Volume: theory against experiment

C5H5Br2N3 (Pbcn): calculated: r2SCAN+rVV10 11.55 Å³/atom | measured: 12.11 Å³/atom (293 K, diffraction)
URhAl (P-62m): calculated: r2SCAN 18.9 Å³/atom; N12 18.42 Å³/atom; PBEsol 17.91 Å³/atom | measured: 18.79 Å³/atom (diffraction)
C11H5F4NO (P-1): calculated: r2SCAN+rVV10 9.88 Å³/atom | measured: 10.76 Å³/atom (295 K, diffraction)
PbZnP2O7 (P21/c): calculated: r2SCAN 12.93 Å³/atom | measured: 12.38 Å³/atom (diffraction)
Ca2ZnGe2O7 (P-421m): calculated: HSE06 13.77 Å³/atom; r2SCAN+rVV10 13.43 Å³/atom; PBEsol 13.64 Å³/atom | measured: 13.66 Å³/atom (diffraction)
Ni7UO2(BO4)2(BO3)2 (Pnnm): calculated: r2SCAN+U 9.54 Å³/atom | measured: 9.52 Å³/atom (diffraction)
KSn4(PO4)3 (R3c): calculated: LAK 17.3 Å³/atom; PBEsol 15.41 Å³/atom; r2SCAN 16.99 Å³/atom | measured: 16.74 Å³/atom (293 K, diffraction)
ScCoGe2 (Pbam): calculated: r2SCAN 15.24 Å³/atom | measured: 15.38 Å³/atom (diffraction)
CaFe5O7 (Cmcm): calculated: r2SCAN+U 10.74 Å³/atom | measured: 10.59 Å³/atom (diffraction)
Li2Ba2Pb7(P4O13)2(P2O7)2 (P-1): calculated: r2SCAN 13.87 Å³/atom | measured: 13.95 Å³/atom (296 K, diffraction)
C4H12N2O6V2 (P21/c): calculated: r2SCAN+U+rVV10 8.75 Å³/atom | measured: 8.82 Å³/atom (293 K, diffraction)
orthorhombic perovskite NaMgF3: calculated: r2SCAN 11.11 Å³/atom; PBEsol 11.3 Å³/atom; PBE0 11.32 Å³/atom | measured: 11.18 Å³/atom (150 K, diffraction); 11.21 Å³/atom (200 K, diffraction); 11.29 Å³/atom (300 K, diffraction)